crystal	symmetry	case	experimental value	functional	remark	result
Cd7MgSe8	P3m1	-	-	PBEsol	-	m_e* 0.07 m_e
NaTi2CSb	P4/mmm	-	-	PBEsol	-	near-Fermi-level density of states (DOS, window half-width ≈ 0.2 eV) 0.818 states/eV per atom
nantokite (CuCl)	-	-	band gap 3.4 eV	LDA	-	calculated minimum direct energy gap 0.370 eV
cubic SrF2	-	biaxially strained by -1% in the (110) plane	unstrained SrF2 (Fm-3m): volume 16.26 Å³/atom (diffraction)	LDA	-	V/N 15.0 Å3/atom
PdFe2	Fmmm	-	-	PBEsol	-	calculated E_gap 0.00 eV
CaZrGa2Si2	Imm2	-	-	PET-OMat-S (machine-learned potential)	-	formation enthalpy -0.36 eV atom⁻¹
V2TiC3	P-3m1	-	-	PBE	-	density ρ 5.467 g/cm³; mean nearest-neighbour distance 2.101 Å; a 2.986 Å; c-axis length 7.307 Å; V-site bond length averaged over the 6 nearest neighbours 2.096 Å
Sr2NiTeO6	I4/m	ε_[001] = -0.5%, uniaxial	-	r2SCAN	not the ground state	magnetic moment 0.20 μ_B/atom
TaTe2	P63/mmc	-	-	PBE+D3(BJ)	-	near-Fermi-level density of states (DOS, window half-width ≈ 0.2 eV) 0.926 states/eV per atom
Pt2MnGa	Fm-3m	-	-	r2SCAN	-	magnetic moment 1.11 μ_B/atom
gamma-TiAl	-	-	-	SCAN	-	near-Fermi-level density of states (DOS, window half-width ≈ 0.2 eV) 0.778 states/eV per atom; ⟨v_F⟩ 4.120 10⁵ m/s
Pd2CoNiSn2Si2	Pm	-	-	MACE-MPA-0 (machine-learned potential)	-	V/N 16.0 Å3/atom
CoF3	R-3c	shear strain of +1.8% between the [11-20] and [0001] directions	-	PBE	-	magnetic moment 0.54 μ_B/atom
Cr3Si-type V3Pt	-	ε_[001] = +1%, uniaxial	-	MEAM (force field)	-	elastic strain energy 0.888 meV/atom; σ (uniaxial, tension positive) 2.020 GPa
Ba4Zr3HfO12	P4/mmm	-	-	MACE-MPA-0 (machine-learned potential)	-	formation enthalpy -3.42 eV atom⁻¹
GeBi2Te4	-	ultrathin sheet	-	PBE	-	IP 5.12 eV
CoN	F-43m	-1.2% uniaxial strain along [111]	-	r2SCAN	-	near-Fermi-level density of states (DOS, window half-width ≈ 0.2 eV) 0.717 states/eV per atom; ⟨v_F⟩ 5.015 10⁵ m/s; elastic strain energy 0.722 meV/atom; σ (uniaxial, tension positive) -2.135 GPa
KSbN2O8	R-3	-3% biaxial strain in the (0001) plane	-	PBE	-	elastic strain energy 9.820 meV/atom; direction-averaged in-plane stress σ_ip (positive for tension) -4.358 GPa
CoPdSbAs	Pmm2	biaxially strained by +2.4% in the (001) plane	-	WC	doubtful: the k-mesh, or the interpolation on it, may be too coarse	near-Fermi-level density of states (DOS, window half-width ≈ 0.2 eV) 0.630 states/eV per atom
A15 Nb3Ga	Pm-3n	-	volume 17.21 Å³/atom (diffraction)	PET-OMat-S (machine-learned potential)	-	V/N 17.5 Å3/atom
InAlB2N4	Pm	-	-	PET-OMat-S (machine-learned potential)	-	min. optical phonon freq. at Γ (imag. as negative) 93.84 cm^-1
WMoS4	P-6m2	biaxially strained by +2% in the (0001) plane	-	GFN1-xTB (tight binding)	doubtful: it relaxed to a cell whose proportions differ from the given one's by over 8%; without LO-TO splitting	top zone-centre optical mode 431 cm^-1
Nb6AlIn	Pm-3	-	-	PET-OMat-S (machine-learned potential)	-	formation enthalpy -0.08 eV atom⁻¹
MoVS4	P-6m2	biaxially strained by -1.2% in the (0001) plane	-	PBE+D3(BJ)	-	V/N 16.5 Å3/atom